## CdLu<sub>2</sub>SiO<sub>6</sub> (R-3)
HSE06 hybrid DFT results
theoretical smallest direct gap: 5.372 eV

## CaInAlCl<sub>6</sub> (P312)
PET-MAD-S 1.6 (machine-learned potential) results
shear modulus (Hill average): 6.09 GPa
Young's modulus (Hill average): 16.61 GPa
elastic constant C11: 39.49 GPa
elastic constant C12: 24.63 GPa
elastic constant C13: 13.69 GPa
elastic constant C33: 19.14 GPa

## Hf<sub>6</sub>Nb<sub>2</sub>MoIn<sub>3</sub> (Cmmm)
optPBE-vdW results
theoretical band gap: 0.0 eV

## Hg<sub>2</sub>Cd<sub>4</sub>SeTe<sub>5</sub> (P3m1)
PET-MAD-S 1.6 (machine-learned potential) results
elastic constant C44: 9.94 GPa
Poisson's ratio (Hill average): 0.364
longitudinal speed of sound in a polycrystal: 2.956 km/s
transverse speed of sound in a polycrystal: 1.367 km/s
elastic Debye temperature: 141.2 K

## HfAg<sub>2</sub> (P4/nmm)
DFT-LDA results
volume: 18 Å³ per atom

## CsKS (R-3m)
GGA-PBEsol results
mean electron mass: 0.35 electron masses

## LiSeSbS (Pm)
r2SCAN meta-GGA results
volume: 24 Å³ per atom

## LaYBi<sub>2</sub> (R-3m), +0.5% (10-10) biaxial strain
r2SCAN meta-GGA results
volume: 34 Å³ per atom

## InGa<sub>3</sub>O<sub>6</sub> (R-3)
r2SCAN meta-GGA results
volume: 11 Å³ per atom

## YFe<sub>2</sub>Ga<sub>2</sub>C (P4/mmm), +3% biaxial (001) strain at constant perpendicular cell length
SOGGA results
density of states within about 0.2 eV of the Fermi level: 0.792 states/eV per atom
energy relative to the unstrained cell: 32.74 meV/atom
mean in-plane stress, positive in tension: 12.23 GPa

## Ta<sub>2</sub>BP (P6<sub>3</sub>/mmc)
GGA-PBEsol results
resistivity at 300 K: 18 μΩ cm

## LuAlSi<sub>2</sub>O<sub>7</sub> (C2)
AM05 results
mean electronic relative permittivity: 3.259
long-wavelength refractive index (mean over directions): 1.805

## Hf2ZnGa5 (Cmmm)
r2SCAN meta-GGA results
density: 9.543 g/cm³
mean distance to the nearest neighbour: 2.722 Å
lattice constant a: 5.485 Å
lattice constant b: 8.930 Å
lattice constant c: 5.478 Å
mean distance from Ga to its 12 nearest neighbours: 2.885 Å

## CaCu<sub>2</sub>SiSe<sub>2</sub>Te<sub>2</sub> (C2)
r2SCAN meta-GGA results
remark: doubtful
hole mass (harmonic mean over directions): 1.164 m_e

## InGa<sub>2</sub>TeSe<sub>2</sub> (P3m1)
DFT-LDA results
remark: doubtful: the gap is so narrow that the bands may be crossed or inverted
theoretical band gap: 0.1 eV

## Hg4SnSe5 (I4/mmm)
HSE06 hybrid DFT results
density of states within about 0.2 eV of the Fermi level: 0.197 states/eV per atom

## In4Al2NSbAs4 (Pm), +0.5% uniaxial strain along [100]
GGA-PBEsol results
energy relative to the unstrained cell: 0.152 meV/atom
uniaxial stress, positive in tension: 0.391 GPa

## N<sub>2</sub>S<sub>3</sub>O<sub>2</sub> (C2/c), P = 8 GPa
DFT-LDA results
theoretical smallest direct gap: 0.924 eV

## Cd2Hg2Se3S (C2)
HSE06 hybrid DFT results
energy of formation: -0.5 eV per atom

## Y<sub>2</sub>Se<sub>2</sub>Te (Immm)
GGA-PBEsol results
lowest optical phonon at the zone centre (negative if imaginary): 35.33 cm⁻¹
mean electronic relative permittivity: 8.165
mean lattice thermal conductivity at 300 K: 4.037 W/(m K)
mean lattice thermal conductivity at 300 K with a single isotope of each element: 4.083 W/(m K)
long-wavelength refractive index (mean over directions): 2.857

## Cd2Zn5Se7 (R3m)
r2SCAN+D3(BJ)-ATM results
mean electron mass: 0.12 electron masses

## Ca<sub>3</sub>Zn<sub>3</sub>S<sub>5</sub>Se (P3m1)
r2SCAN meta-GGA results
mean electron mass: 0.24 electron masses

## NiAs-type RhBi (P6<sub>3</sub>/mmc)
GGA-PBEsol results
volume: 21 Å³ per atom
measured: volume 20.55 Å³/atom (diffraction)

## Zn<sub>2</sub>SSe (I-42d), +1% (110) biaxial strain
r2SCAN meta-GGA results
energy relative to the unstrained cell: 1.777 meV/atom
mean in-plane stress, positive in tension: 1.339 GPa

## Mo<sub>3</sub>AlGa<sub>2</sub>Sb<sub>3</sub> (Fmm2), -0.8% (100) biaxial strain
GGA-PBEsol results
lowest optical phonon at the zone centre (negative if imaginary): 106.0 cm⁻¹

## RbYRuH<sub>6</sub> (F-43m)
r2SCAN meta-GGA results
volume: 12 Å³ per atom

## InGa<sub>3</sub>AsBi<sub>3</sub> (Amm2), +0.5% (001) biaxial strain
r2SCAN meta-GGA results
longest distance from Ga to its first shell of neighbours: 2.791 Å
strain normal to the (001) plane: -0.570 %

## SrLaPt<sub>2</sub>Ga<sub>2</sub> (P-3m1)
AM05 results
energy of formation: -0.9 eV per atom

## BaCaAg2Sn2 (Imm2), -1.5% biaxial strain in the (100) plane
HSE06 hybrid DFT results
theoretical band gap: 0.0 eV

## Zr<sub>3</sub>NiIn<sub>2</sub> (P-3m1)
r2SCAN meta-GGA results
net moment: 0.1 μB per atom

## barium acetylide (C2/m)
r2SCAN meta-GGA results
mean distance from the Ba site to its 9 nearest neighbours: 3.104 Å

## Ga2TeSe (P-6m2), -2.4% uniaxial strain along [11-20]
PET-OMAD-S+D3(BJ) (machine-learned potential) results
lowest optical phonon at the zone centre (negative if imaginary): 25.26 cm⁻¹